With r²SCAN, we obtain for CuRhSiS₄ in #74 (300 K) a frequency below which heat is carried in 100 nm grains (50%) of 84 cm-1 and a frequency below which heat is carried in 100 nm grains (90%) of 216 cm-1. Calculations on AlGeS in #166 with r2SCAN with spin–orbit coupling (remark: The undoped crystal's own electrons and holes change the coefficient by 10 μV/K or more up to 10¹⁸ per cm³ at 600 K and up to 10¹⁹ at 900 K, and the second set's often at heavier doping and lower temperature too. Those values hang on the gap, and on giving electrons and holes the same relaxation time. r2SCAN usually makes a gap too narrow. HSE06 gives these bands a gap of 0.78 eV) yield a undoped Seebeck coefficient (a, 300 K) of 375 μV/K, a undoped Seebeck coefficient (a, 600 K) of 128 μV/K, a undoped Seebeck coefficient (a, 900 K) of 62 μV/K, a undoped Seebeck coefficient (c, 300 K) of -1114 μV/K, a undoped Seebeck coefficient (c, 600 K) of -681 μV/K and a undoped Seebeck coefficient (c, 900 K) of -533 μV/K. With HSE06 with spin–orbit coupling, we obtain for hole carriers in 21R-SiC a Seebeck coefficient at 600 K (doping 1e+20 per cm³) of 290 μV/K and a Seebeck coefficient at 600 K (doping 1e+21 per cm³) of 117 μV/K. With r²SCAN, we obtain for Ca₂ScTaO₆ in #14 (600 K) a lattice thermal conductivity of 2.8 W/(m K), an isotopically pure lattice thermal conductivity of 2.8 W/(m K), a lattice thermal conductivity in 100 nm grains of 2.4 W/(m K), a lattice thermal diffusivity of 0.87 mm²/s, an isochoric heat capacity of 3.18 MJ/(m³ K) and a heat capacity weighted anharmonic linewidth percent of frequency of 5.1. Calculations on free carriers (electrons) in NaCaIrH₆ in #216 with HSE06 with spin–orbit coupling yield a highest power factor over relaxation time (300 K) of 9.0 ×10¹⁰ W/(m K² s), a highest power factor over relaxation time (600 K) of 25 ×10¹⁰ W/(m K² s) and a highest power factor over relaxation time (900 K) of 44 ×10¹⁰ W/(m K² s). With r2SCAN with spin–orbit coupling, we obtain for hole carriers in orthorhombic ZnGeN₂ in #33 a highest power factor over relaxation time (300 K) of 12 ×10¹⁰ W/(m K² s), a highest power factor over relaxation time (600 K) of 33 ×10¹⁰ W/(m K² s) and a highest power factor over relaxation time (900 K) of 49 ×10¹⁰ W/(m K² s). With r2SCAN with spin–orbit coupling, we obtain for Ag₂MgTiSe₄ in #82 (remark: The undoped crystal's own electrons and holes change the coefficient by 10 μV/K or more up to 10¹⁸ per cm³ at 900 K, and the second set's often at heavier doping and lower temperature too. Those values hang on the gap, and on giving electrons and holes the same relaxation time. r2SCAN usually makes a gap too narrow. HSE06 gives these bands a gap of 2.02 eV) a undoped Seebeck coefficient with scattering by density of states (600 K) of -54 μV/K and a undoped Seebeck coefficient with scattering by density of states (900 K) of -111 μV/K. With r2SCAN+rVV10, we obtain for Ta₃SBr₇ in #8 (600 K) a frequency below which heat is carried in 100 nm grains (50%) of 40 cm-1 and a frequency below which heat is carried in 100 nm grains (90%) of 92 cm-1. With r2SCAN+rVV10, we obtain for Cs₂LiNbS₄ in #2 (300 K) a lattice thermal conductivity within one 100 nm grain (a) of 0.59 W/(m K), a lattice thermal conductivity within one 100 nm grain (b) of 0.51 W/(m K) and a lattice thermal conductivity within one 100 nm grain (c) of 0.41 W/(m K). With r2SCAN+U, we obtain for TiTaO4 in I41md (at 600 K) a frequency below which heat is carried (50%) of 69 cm-1 and a frequency below which heat is carried (90%) of 241 cm-1. With r²SCAN, we obtain for KAlSiO4 in P31c a nearest neighbours (Si–O) of 1.62 Å, a nearest neighbours (Al–O) of 1.74 Å and a nearest neighbours (K–O) of 2.93 Å. With r2SCAN with spin–orbit coupling, we obtain for free carriers (electrons) in La₆MoO₁₂ in #148 (remark: The electrons are so heavy that they may hop rather than move in bands, which the calculation assumes) a Seebeck coefficient at 600 K (doping 1e+18 per cm³) of -784 μV/K, a Seebeck coefficient at 600 K (doping 1e+19 per cm³) of -585 μV/K, a Seebeck coefficient at 600 K (doping 1e+20 per cm³) of -386 μV/K and a Seebeck coefficient at 600 K (doping 1e+21 per cm³) of -183 μV/K. With r2SCAN+U, we obtain for BaMnB₂O₅ in #14 (300 K) a median free path (heat carriers) of 30 nm, a median speed (heat carriers) of 2.6 km/s and a median lifetime (heat carriers) of 9.4 ps. With r2SCAN with spin–orbit coupling, we obtain for hole carriers in MgNb₄O₁₀ in #1 (remark: The undoped crystal's own electrons and holes change the coefficient by 10 μV/K or more up to 10¹⁹ per cm³ at 600 K and up to 10²⁰ at 900 K, and the second set's often at heavier doping and lower temperature too. Those values, of which some even have their sign reversed, hang on the gap, and on giving electrons and holes the same relaxation time. r2SCAN usually makes a gap too narrow. HSE06 gives these bands a gap of 1.26 eV) a Seebeck coefficient at 600 K (doping 1e+18 per cm³) of -116 μV/K, a Seebeck coefficient at 600 K (doping 1e+19 per cm³) of 418 μV/K, a Seebeck coefficient at 600 K (doping 1e+20 per cm³) of 362 μV/K and a Seebeck coefficient at 600 K (doping 1e+21 per cm³) of 167 μV/K. With r²SCAN, we obtain for TaMoN in P4/nmm a percent change of axes for 1 percent of volume (a) of 0.30 and a percent change of axes for 1 percent of volume (c) of 0.39. With r²SCAN, we obtain for 2H-GaP (300 K) a lattice thermal conductivity of 110 W/(m K), an isotopically pure lattice thermal conductivity of 120 W/(m K), a lattice thermal conductivity in 100 nm grains of 21 W/(m K), a lattice thermal diffusivity of 61 mm²/s, an isochoric heat capacity of 1.78 MJ/(m³ K) and a heat capacity weighted anharmonic linewidth percent of frequency of 0.58. In experiments on GaP (F-43m), the thermal conductivity is 100 W/(m K) (300 K). With r²SCAN, we obtain for ZrGeO4 in I41/amd (remark: without LO-TO splitting) a highest zone-center phonon frequency of 909 cm⁻¹. When ZrGeO4 (I41/a) is measured, the highest zone-centre phonon is 802 cm⁻¹ (powder, Raman spectroscopy). Calculations on free carriers (electrons) in BaPd(IO₃)₄ in #1 with HSE06 with spin–orbit coupling yield a Seebeck coefficient at 600 K (doping 1e+18 per cm³) of -733 μV/K, a Seebeck coefficient at 600 K (doping 1e+19 per cm³) of -535 μV/K, a Seebeck coefficient at 600 K (doping 1e+20 per cm³) of -337 μV/K and a Seebeck coefficient at 600 K (doping 1e+21 per cm³) of -138 μV/K. Calculations on Y₂(CO₃)₃ in #199 with r²SCAN (remark: signs depend on the cell's orientation) yield a piezoelectric stress coefficient (e14) of -0.10 C/m². Calculations on MgGa2SiN4 in I-42m (at 600 K) with r²SCAN yield a median free path (heat carriers) of 100 nm, a median speed (heat carriers) of 4.8 km/s and a median lifetime (heat carriers) of 19 ps. Calculations on Ge3P4 in P-43m with r²SCAN yield a highest polar longitudinal frequency of 386 cm-1. Calculations on MgSn2O3 in Pnma with r²SCAN yield an electronic permittivity of 6.43, an ionic permittivity of 9.62, a refractive index of 2.54, a birefringence of 0.443, a reflectance below the gap of 0.189 and an electronic polarisability of 14.5 Å³ per formula unit. Calculations on scheelite-type EuMoO₄ with PBEsol+U (remark: without LO-TO splitting) yield a highest zone-center phonon frequency of 880 cm⁻¹. Calculations on SrZrWO₆ in #163 with r²SCAN yield a highest phonon frequency of 798 cm-1, a mean phonon frequency of 354 cm-1, a Debye temperature of the mean phonon frequency of 679 K, a widest phonon gap of 58 cm-1, a zero point energy of 65.9 meV/atom and an isochoric specific heat at 298 K of 0.372 J/(g K).